Computed values

According to HSE06, In2Al2SbAs3 (P3m1) (remark: doubtful: it includes the strain energy of another functional's geometry) has an energy of formation of -0.38 eV/atom.
At the r²SCAN level, Zr2CoSi3 (P6_3/mmc) shows a density of states within about 0.4 eV of the Fermi level of 0.486 states/eV per atom.
According to TASK, GeSeO (P31) has a hole mass (harmonic mean over directions) of 1.107 m_e.
At the LDA level, Ti2Ag (Cmmm) shows a density of states within about 0.2 eV of the Fermi level of 1.815 states/eV per atom and a largest spin moment on one atom of 0.000 μB.
At the LDA level, bcc Fe (Im-3m) (+1% biaxial strain in the (110) plane) shows a volume of 10.6 Å³/atom. In experiments on unstrained Fe (Im-3m), the volume is 11.70 Å³/atom (8 K, diffraction).
At the rigid-ion Morse (force field) level, zinc aluminate spinel (+3.6% biaxial strain parallel to (111)) shows an energy relative to the unstrained cell of 30.96 meV/atom and a mean in-plane stress, positive in tension of 14.09 GPa.
According to PET-OMat-S (machine-learned potential), PrPtPdAl (P6_3mc) has a bulk modulus of 98 GPa.
At the MACE-MPA-0 (machine-learned potential) level, Co4Pd5In (P4/mmm) shows an energy of formation of 0.03 eV/atom.
According to revTPSS, ordered AlAs0.25Sb0.75 (I-42m) has a calculated band gap of 1.12 eV.
At the HSE06 level, BaSrTl4O4 (P2/m) (remark: doubtful: it includes the strain energy of another functional's geometry) shows an energy of formation of -1.36 eV/atom.
At the MACE-MPA-0 (machine-learned potential) level, ordered Mg0.25Zn0.75Ni (P4/mmm) shows an elastic constant C44 of 96.23 GPa, a Poisson's ratio (Hill average) of 0.326, a longitudinal speed of sound in a polycrystal of 5.053 km/s, a transverse speed of sound in a polycrystal of 2.570 km/s and an elastic Debye temperature of 369.2 K.
According to PBE0, LaY2Al3O9 (Cm) has a calculated band gap of 4.48 eV.